Calculated properties

PBEsol gives neutral H_i in A15 Nb3Ge (cell size N_atoms = 32) (remark: doubtful) a density of electronic states g(E) within roughly 0.4 eV on either side of the Fermi level of 0.916 states/eV per atom.
SevenNet-0 (machine-learned potential) gives neutral Ga_In (site 1 of 2) in monoclinic ordered In0.25Ga0.25Al0.5N in Cm, monoclinic (32-atom host supercell, chemical potentials taken from the elemental phases) a formation energy of -1.43 eV.
SevenNet-l3i5 (machine-learned potential) gives vacancy-ordered double perovskite Cs2HfCl6 a ΔE_f of -2.08 eV atom⁻¹.
PBE gives rhombohedral GaAlO3 in R-3, rhombohedral a computed maximum bandgap in the neighbourhood of the Fermi energy of 4.075 eV and a computed highest occupied to lowest unoccupied eigenvalue gap of 4.075 eV. In experiments on GaAlO3 (alloy, R-3c), the band gap is 6.45 eV (film, XPS energy-loss onset).
PBE gives a (111)-oriented L12 TaIr3 surface (9.1-Å-thick slab) a WF of 5.24 eV.
PET-OMat-S (machine-learned potential) gives neutral V_Pd in trigonal PdNiAs in P31m, trigonal (27-atom host supercell, chemical potentials taken from the elemental phases) a formation energy of 0.41 eV.
PBE predicts that the (110) surface of B2 CoAl in Pm-3m (4.0 Å film) has a WF of 4.72 eV.
LDA predicts that neutral V_O (site 3 of 4) in a sheet of W4S3O5 (36-atom host supercell, chemical potentials taken from the elemental phases) (remark: doubtful: it includes the strain energy of another functional's geometry) has a formation energy of 5.08 eV.
PW91 predicts that a (110)-oriented CsCl-type HfCo surface (8.9-Å-thick slab) has a density of electronic states g(E) within roughly 0.2 eV on either side of the Fermi level of 0.705 states/eV per atom and a maximum site-projected spin moment of 0.532 μ_B.
PBEsol predicts that a (11-20)-oriented trigonal ordered Cd0.5Mg0.5S surface in P3m1, trigonal (6.1-Å-thick slab) has an ionization energy of 6.22 eV.
PBEsol gives tetragonal Li2Sn5 in P4/mbm, tetragonal a density of electronic states g(E) within roughly 0.4 eV on either side of the Fermi level of 0.363 states/eV per atom.
PBE+U predicts that rhombohedral CdFeO2 in R-3m, rhombohedral has a density of electronic states g(E) within roughly 0.4 eV on either side of the Fermi level of 0.512 states/eV per atom, a spin polarization P close to the Fermi level of -88.79 % and a maximum site-projected spin moment of 3.823 μ_B.
PBE gives a (010)-oriented orthorhombic ordered Sn0.5Si0.5O2 surface in Cmmm, orthorhombic (6.4-Å-thick slab) (remark: doubtful: it includes the strain energy of another functional's geometry) a specific surface energy of 0.83 J m⁻².
LDA gives orthorhombic GeSc2SeS3 in Imm2, orthorhombic (remark: doubtful: it includes the strain energy of another functional's geometry) a mixing energy relative to GeSc2Se4 and GeSc2S4 in the I-4m2 structure of 23.12 meV/atom.
PBEsol predicts that P substituting for Si in Si in R-3m (under -2% of biaxial strain in the (111) plane, 6.25% P) has a computed highest occupied to lowest unoccupied eigenvalue gap of 0.000 eV.
PBEsol gives the (010) surface of Si2As2O in Cmc21 (9.5 Å film) a computed bandgap energy of 0.00 eV.
PET-OMAD-S (machine-learned potential) gives a (001)-oriented rock-salt ScN surface (20.3-Å-thick slab) a specific surface energy of 1.36 J m⁻².
LDA predicts that an isolated sheet of hexagonal GaSe in P-6m2, hexagonal (4-layer stack) has a computed bandgap energy of 0.90 eV. In the lab, GaSe (monolayer, P-6m2) shows a band gap of 3.5 eV (monolayer, film, scanning tunnelling spectroscopy).
PBE predicts that a neutral C vacancy (next to 3 Nb and 3 Ta) in TaNbC in P2/m (24-atom cell) has a mean outward NN displacement Δr around the defect of 0.039 Å and a largest displacement of a host atom of 0.109 Å.
PBEsol predicts that trigonal TlAlPAs in P3m1, trigonal has a unit-cell parameter a of 4.099 Å, a c of 6.811 Å, a density ρ of 5.650 g/cm^3, a nearest-neighbor distance averaged over all atoms of 2.491 Å and a shortest interatomic contact of 2.457 Å.
r2SCAN predicts that the (010) surface of PtPdSi2 in Pmn21 (5.5 Å film) has a WF of 5.09 eV.
MACE-MPA-0 (machine-learned potential) predicts that the (010) surface of FeCoNi in Imm2 (7.0 Å film) has a specific surface energy of 2.46 J m⁻².
r²SCAN+D3(BJ) predicts that a (110)-oriented cubic Li2AgCd surface in F-43m, cubic (11.4-Å-thick slab) has a WF of 3.72 eV.
WC gives a (001)-oriented tetragonal Ti3CN2 surface in I4/mmm, tetragonal (19.1-Å-thick slab) (remark: doubtful: it includes the strain energy of another functional's geometry) a specific surface energy of 1.33 J m⁻².
SevenNet-0 (machine-learned potential) gives a (010)-oriented monoclinic ordered Ga0.5Al0.5As0.5P0.5 surface in Cm, monoclinic (11.8-Å-thick slab) a specific surface energy of 0.67 J m⁻².
LDA predicts that tetragonal LaGe2NbO8 in I-4m2, tetragonal has an isotropic shear modulus μ (Hill approximation) of 65.41 GPa, a Hill-averaged Young's modulus of 175.9 GPa, an elastic modulus C11 of 332.8 GPa, an elastic modulus C12 of 64.17 GPa, an elastic modulus C13 of 127.5 GPa and an elastic modulus C33 of 420.9 GPa.
PBE gives Sc3TaO7 in C2221 (remark: doubtful: it includes the strain energy of another functional's geometry) a ΔE_f of -3.25 eV atom⁻¹.
PBEsol predicts that a (11-20)-oriented rhombohedral ordered ZnSe0.2Te0.8 surface in R3m, rhombohedral (4.2-Å-thick slab) has a specific surface energy of 0.27 J m⁻².
HSE06@PBE predicts that a (001)-oriented γ-LiAlO2 surface (9.4-Å-thick slab) has a computed bandgap energy of 5.53 eV.
LDA gives a (010)-oriented monoclinic ordered AlP0.25As0.25Sb0.5 surface in Cm, monoclinic (6.2-Å-thick slab) (remark: doubtful: the gap is so narrow that the bands may be crossed or inverted) a computed bandgap energy of 0.14 eV.
PET-OMAD-S (machine-learned potential) gives a (11-20)-oriented hexagonal HfVN2 surface in P-6m2, hexagonal (5.9-Å-thick slab) a specific surface energy of 2.34 J m⁻².
PET-OMAD-S (machine-learned potential) gives neutral V_Pt in monoclinic PtPdSe4 in P2/m, monoclinic (24-atom host supercell, chemical potentials taken from the elemental phases) (remark: doubtful: it includes the strain energy of another functional's geometry) a formation energy of 2.57 eV.